Simulation summary

NaLiMg2F6 (space group Amm2), P = 10 GPa by DFT (PBEsol) → theoretical band-gap energy 7.63 eV
HfNiGe (space group F-43m) by r2SCAN meta-GGA → ΔE_f -0.81 eV/atom
Cu15Al4 (space group P4/mmm), under biaxial strain of -3% in the (001) plane, other dimensions fixed by DFT (PBE) → density of states within about 0.4 eV of the Fermi energy 0.305 states/eV per atom, strain energy 21.97 meV/atom, average of the two in-plane principal stresses (tension taken as positive) -9.916 GPa
Zn2ScAl3O8 (space group R-3m), +0.8% biaxial strain in the (0001) plane by DFT (PBEsol) → theoretical minimum direct band gap 3.522 eV
TaVN2 (space group P-6m2) by revTPSS → cell volume per atom 9.8 Å^3/atom
RbLaSn2O6 (space group P4/mmm) by DFT (PBE) → CBM effective mass 0.18 m_e
6H-silicon carbide (space group P6_3mc), shear strain of +5.4% between the [11-20] and [0001] directions by DFT (PBE) → hole conductivity effective mass (directional harmonic mean) 0.584 m_e, strain energy 15.28 meV/atom, shearing stress 8.602 GPa [experiment: unstrained SiC (6H, P63mc): hole mass = 1 m_e (single overall value)]
CrCoNi2B4 (space group Pm), biaxial ε_∥ = -0.75%, (001) plane by DFT (PBE) → theoretical band-gap energy 0.00 eV
NbP (niobium phosphide) (space group I4_1md) by DFT (PBEsol) → cell volume per atom 15.5 Å^3/atom
LiC (space group Immm), uniaxial strain ε = -1.5% along [001] by DFT (PBE) → cell volume per atom 11.7 Å^3/atom [experiment: unstrained LiC (Immm): volume = 11.99 Å³/atom (diffraction)]
MgCd3S2Te2 (space group P3m1), same cell size and shape as MgZn3S2Te2 by DFT (PBEsol) → theoretical minimum direct band gap 0.315 eV
CrPbO4 (space group Cmmm), biaxial ε_∥ = +0.5%, (001) plane by DFT (PBEsol) → density of states within about 0.2 eV of the Fermi energy 0.402 states/eV per atom, DOS spin polarization near E_F 95.86 %, maximum spin magnetic moment on a single atom 1.993 Bohr magnetons, strain energy 0.264 meV/atom, average of the two in-plane principal stresses (tension taken as positive) 1.224 GPa
Ga7AlN8 (space group Cm), uniaxial strain ε = -0.5% along [010] by DFT-LDA → theoretical minimum direct band gap 1.932 eV
YSc2In2N5 (space group Immm), biaxial ε_∥ = +2%, (100) plane by DFT (PBEsol) → hole conductivity effective mass (directional harmonic mean) 0.437 m_e, strain energy 11.59 meV/atom, average of the two in-plane principal stresses (tension taken as positive) 7.473 GPa
CrSbO2F2 (space group C2/c) by PBE+U → maximum spin magnetic moment on a single atom 2.900 Bohr magnetons
h-boron nitride (space group P6_3/mmc), uniaxial strain ε = +1% along [0001] by rev-vdW-DF2 → CBM effective mass 0.54 m_e
CuNi2AuSn2 (space group P-3m1), same cell size and shape as CuPd2AuSn2 by DFT (PBE) → average nearest-neighbor distance ⟨d_NN⟩ 2.739 angstrom, average distance from the Ni site to its 11 nearest neighbors 2.907 angstrom
Al4N3F3 (space group C2), under biaxial strain of +2% in the (001) plane, other dimensions fixed by r2SCAN meta-GGA → CBM effective mass 0.36 m_e
ScAl3O6 (space group P-3m1) by DFT (PBEsol) → ε_s 14.4
Fe2AsSb (space group Amm2), biaxial ε_∥ = +3%, (001) plane by DFT (PBEsol) → longest center-to-vertex distance in the As coordination polyhedron 2.488 angstrom, relative change in the (001) interplanar spacing -2.988 %
Ga2NAs (space group P3m1) by PBEsol+D3 → theoretical band-gap energy 0.00 eV
AlTaSe4 (space group P-6m2), P = 1.5 GPa by r²SCAN+rVV10 → density of states within about 0.4 eV of the Fermi energy 0.648 states/eV per atom
WGe (space group P2_13) by PET-OMat-S (machine-learned potential) → ΔE_f 0.12 eV/atom
TiW (space group Cmmm), biaxial ε_∥ = -1%, (001) plane by DFT (PBEsol) (remark: without LO-TO splitting) → highest-frequency Γ mode without LO–TO splitting 243 cm⁻¹